Simulation summary

At the r2SCAN level, GdCu3O3 (P-4, No. 81) shows a largest local moment of 6.81 μB, a magnetization of 0.00 T and a FM stabilisation energy against the most favourable competing order of -4 meV per magnetic atom.
At the r2SCAN level, SrCuAsF7 (P2_1/c, No. 14) (remark: the magnetic order is undecided) shows a largest local moment of 0.76 μB, a magnetization of 0.00 T and a FM stabilisation energy against the most favourable competing order of 0.0 meV per magnetic atom.
At the r2SCAN level, L10 NiPd shows a largest local moment of 0.96 μB, a magnetization of 0.55 T, a modulus of the electron spin polarization P(E_F) of 80 % and a FM stabilisation energy against the most favourable competing order of 59 meV per magnetic atom.
At the r2SCAN level, Y2MoO5 (Immm, No. 71) shows a largest local moment of 0.74 μB, a magnetization of 0.00 T, a modulus of the electron spin polarization P(E_F) of 0.00 % and a FM stabilisation energy against the most favourable competing order of -53 meV per magnetic atom.
At the r²SCAN+rVV10 level, NiCoMoS4 (Pm) (remark: the magnetic order is undecided) shows a largest local moment of 0.45 μB, a magnetization of 0.06 T, a modulus of the electron spin polarization P(E_F) of 31 % and a FM stabilisation energy against the most favourable competing order of 0.0 meV per magnetic atom.
At the r²SCAN+U level, Sr3CaMn2W2O12 (P1, No. 1) shows a largest local moment of 4.19 μB, a magnetization of 0.00 T and a FM stabilisation energy against the most favourable competing order of -9 meV per magnetic atom.
At the r²SCAN+rVV10 level, AlTiSe3 (Pnma, No. 62) (remark: the magnetic order is undecided) shows a largest local moment of 0.79 μB, a magnetization of 0.10 T, a modulus of the electron spin polarization P(E_F) of 100 % and a FM stabilisation energy against the most favourable competing order of 1 meV per magnetic atom.
According to r²SCAN+rVV10, Nb3S4 (C2/m) has a largest local moment of 0.91 μB, a magnetization of 0.00 T, a modulus of the electron spin polarization P(E_F) of 0.00 % and a FM stabilisation energy against the most favourable competing order of -91 meV per magnetic atom.
According to r²SCAN+U, NiGaO3 (R3m, No. 160) has a largest local moment of 1.30 μB, a magnetization of 0.23 T, a modulus of the electron spin polarization P(E_F) of 100 % and a FM stabilisation energy against the most favourable competing order of 9 meV per magnetic atom.
According to r²SCAN+U+rVV10, CsMnBr3 (P6_3/mmc, No. 194) has a largest local moment of 4.54 μB, a magnetization of 0.00 T and a FM stabilisation energy against the most favourable competing order of -25 meV per magnetic atom. In the lab, it shows an ordered moment of 3.3 μB (for Mn, neutron diffraction).
According to r2SCAN, VOsSi (Pnma) has a largest local moment of 1.24 μB, a magnetization of 0.00 T, a modulus of the electron spin polarization P(E_F) of 0.00 % and a FM stabilisation energy against the most favourable competing order of -44 meV per magnetic atom.
At the r2SCAN level, Ti4Fe3Rh4Sn4 (P-43m, No. 215) shows a largest local moment of 2.46 μB, a magnetization of 0.08 T, a modulus of the electron spin polarization P(E_F) of 4 % and a FM stabilisation energy against the most favourable competing order of -103 meV per magnetic atom.
At the r2SCAN level, HfNi2N (I4/mmm, No. 139) shows a largest local moment of 0.55 μB, a magnetization of 0.00 T, a modulus of the electron spin polarization P(E_F) of 0.00 % and a FM stabilisation energy against the most favourable competing order of -12 meV per magnetic atom.
At the r²SCAN+U+rVV10 level, FeSnSe2O6 (P-1, No. 2) shows a largest local moment of 3.92 μB, a magnetization of 0.00 T and a FM stabilisation energy against the most favourable competing order of -161 meV per magnetic atom.
According to r2SCAN, Ca2La3Ge5 (Cmcm, No. 63) (remark: the magnetic order is undecided) has a largest local moment of 0.05 μB, a magnetization of 0.01 T and a modulus of the electron spin polarization P(E_F) of 5 %.
At the r2SCAN level, Ba5CuC2O2 (C2/m, No. 12) (remark: the magnetic order is undecided) shows a largest local moment of 0.05 μB, a magnetization of 0.01 T and a modulus of the electron spin polarization P(E_F) of 6 %.
At the r2SCAN level, SrCrN2 (I-42d, No. 122) shows a largest local moment of 1.66 μB, a magnetization of 0.41 T, a modulus of the electron spin polarization P(E_F) of 100 % and a FM stabilisation energy against the most favourable competing order of 50.8 meV per magnetic atom.
At the r²SCAN+rVV10 level, CrZrSe3F (Pnma, No. 62) (remark: the magnetic order is undecided) shows a largest local moment of 2.90 μB, a magnetization of 0.00 T and a FM stabilisation energy against the most favourable competing order of -6 meV per magnetic atom.
At the r²SCAN+U level, BiZn2FeO5 (P6_3/mmc, No. 194) shows a largest local moment of 3.88 μB, a magnetization of 0.00 T and a FM stabilisation energy against the most favourable competing order of -160 meV per magnetic atom.
According to r²SCAN+U, BaNi2HfO6 (Pmm2) has a largest local moment of 0.98 μB, a magnetization of 0.00 T and a FM stabilisation energy against the most favourable competing order of -66 meV per magnetic atom.
At the r²SCANh level, monoclinic MoO2 (P21/c) shows a largest local moment of 0.49 μB and a magnetization of 0.00 T.
According to r²SCAN+rVV10, Cr2RuS5 (P6_3/mmc, No. 194) (remark: the magnetic order is undecided) has a largest local moment of 2.68 μB, a magnetization of 0.00 T, a modulus of the electron spin polarization P(E_F) of 0.00 % and a FM stabilisation energy against the most favourable competing order of -11 meV per magnetic atom.
At the r2SCAN level, La3Ag3Al2 (Pm, No. 6) (remark: the magnetic order is undecided) shows a largest local moment of 0.15 μB, a magnetization of 0.02 T, a modulus of the electron spin polarization P(E_F) of 6 % and a FM stabilisation energy against the most favourable competing order of 0.0 meV per magnetic atom.
According to r2SCAN, Mn3FeC (Pm-3m, No. 221) (remark: the magnetic order is undecided) has a largest local moment of 3.19 μB, a magnetization of 0.00 T, a modulus of the electron spin polarization P(E_F) of 0.00 % and a FM stabilisation energy against the most favourable competing order of -1 meV per magnetic atom.
At the r2SCAN level, Ti4RuGe (Pm, No. 6) shows a largest local moment of 0.62 μB, a magnetization of 0.00 T, a modulus of the electron spin polarization P(E_F) of 0.00 % and a FM stabilisation energy against the most favourable competing order of -22 meV per magnetic atom.
According to r²SCAN+U, NaMn2O3 (P-31m, No. 162) (remark: the magnetic order is undecided) has a largest local moment of 3.86 μB and a magnetization of 0.67 T.